Calculated properties

formula & symmetry & case & method & result & experimental value \\
\hline
La$_{4}$SSe$_{3}$ & Pm-3m, cubic & - & r2SCAN+rVV10 & bulk modulus 78 GPa & - \\
HgMg$_{2}$Po$_{3}$ & Fdd2, orthorhombic & - & r2SCAN & volume 37.6 Å³ per atom & - \\
BiKSe$_{2}$ & R-3m, rhombohedral & - & r2SCAN+rVV10 & volume 30.0 Å³ per atom & volume 30.22 Å³/atom (298 K, diffraction) \\
Hf3Be4C5 & R-3m & - & phonons alone in r2SCAN, at 300 K & mean free path of electrons at 300 K in r2SCAN 8.0 nm & - \\
BH$_{2}$NO & P2$_{1}$2$_{1}$2$_{1}$, orthorhombic & - & HSE06+D3 & formation energy -1.18 eV per atom & - \\
SSbScSe$_{2}$ & I4/m, tetragonal & carriers: electrons & HSE06 with spin-orbit coupling where it matters, at 300 K & density-of-states mass of the electrons in HSE06 1.50 mₑ & - \\
CsO$_{2}$Sc & Pbca, orthorhombic & - & r2SCAN+rVV10 & density 4.32 g/cm³; energy above competing phases -8 meV/atom; cohesive energy 5.65 eV/atom & - \\
O$_{7}$Sc$_{8}$ & Fm-3m, cubic & - & linear response in PBEsol & electron-phonon coupling λ 0.88 & - \\
AlBe$_{3}$CuO$_{5}$ & R3m, rhombohedral & - & r2SCAN+U, at 300 K with vibrations & volume at 300 K with vibrations by r2SCAN+U 8.11 Å³ per atom & - \\
O$_{6}$RuSr$_{4}$ & R-3c, rhombohedral & - & r2SCAN & density 5.59 g/cm³; energy above competing phases -2 meV/atom; cohesive energy 5.36 eV/atom & - \\
C$_{40}$Si$_{39}$Ti & Pm, monoclinic & (010) face & r2SCAN & surface energy 2.79 J/m² & - \\
GdFeO3 (gadolinium orthoferrite) & R3c & - & r2SCAN+U, for one domain at 0 K & size of the longitudinal piezoelectric coefficient d along c 30.2 pC/N & - \\
B$_{4}$TaY & P6/mmm, hexagonal & - & r2SCAN & density 8.39 g/cm³; cohesive energy 6.93 eV/atom; states at Fermi level 0.148 per eV per atom & - \\
yttrium disulfide (YS$_{2}$) & C2/m, monoclinic & - & full matrix elements in PBEsol, on HSE06's bands & hole mobility from full matrix elements 13 cm²/(V s) & - \\
HfN$_{3}$ScZr & P3m1, trigonal & - & r2SCAN & bulk modulus 249 GPa & - \\
AgInTe2 & I-42d & - & r2SCAN+rVV10 & bulk modulus 45 GPa & bulk modulus 34.01 GPa (powder) \\
INSeSnTh & Pmmn, orthorhombic & temperature: 300 & r2SCAN+rVV10 & lattice thermal conductivity in its best direction at 300 K by the Boltzmann equation in r2SCAN 5.02 W/(m K); mean lattice thermal conductivity with one isotope of each element at 300 K by the Boltzmann equation in r2SCAN 3.35 W/(m K); share of the heat-carrying phonons' scattering that is by four-phonon collisions at 300 K by the Boltzmann equation in r2SCAN 14.2 %; free path beyond which half of the heat is carried at 300 K by the Boltzmann equation in r2SCAN 8.9 nm; lattice thermal conductivity along a at 300 K by the Boltzmann equation in r2SCAN 5.02 W/(m K); lattice thermal conductivity along b at 300 K by the Boltzmann equation in r2SCAN 4.70 W/(m K) & - \\
Mo$_{3}$S$_{4}$ & R-3, rhombohedral & - & r2SCAN & spin polarisation of the current, negative for the minority spin 0.00 %; lowest plasma frequency of any direction 1.61 eV; highest plasma frequency of any direction 1.68 eV; resistivity times mean free path 37.0 10⁻¹⁶ Ω m²; resistivity times mean free path, along the best axis 34.2 10⁻¹⁶ Ω m²; resistivity times mean free path, along the worst axis 38.6 10⁻¹⁶ Ω m² & - \\
molybdenum sulfoselenide (MoSeS) & P-3m1, trigonal & - & r2SCAN+rVV10 & formation energy -0.86 eV per atom & - \\
O$_{4}$PbSn & P2$_{1}$2$_{1}$2, orthorhombic & - & HSE06 & formation energy -1.19 eV per atom & - \\
GeN$_{4}$Si$_{2}$ & Cc, monoclinic & - & r2SCAN & energy above competing phases 11 meV/atom & - \\
In$_{2}$O$_{4}$Th & P4/mmm, tetragonal & - & HSE06 & theoretical band gap 2.31 eV & - \\
CaCu2Si2 & I4/mmm & pair: Cu Si & PET-MAD, in a cluster expansion on structures that the potential relaxed and DFT didn't & disordering temperature by a learned potential's cluster expansion 2740 K; share of antisites at 1000 K by a learned potential's cluster expansion 0.0 %; ordering energy by a learned potential's cluster expansion 168 meV per atom & - \\
C$_{12}$P$_{2}$Y$_{3}$ & P-3m1, trigonal & - & rev-vdW-DF2 & formation energy -0.44 eV per atom & - \\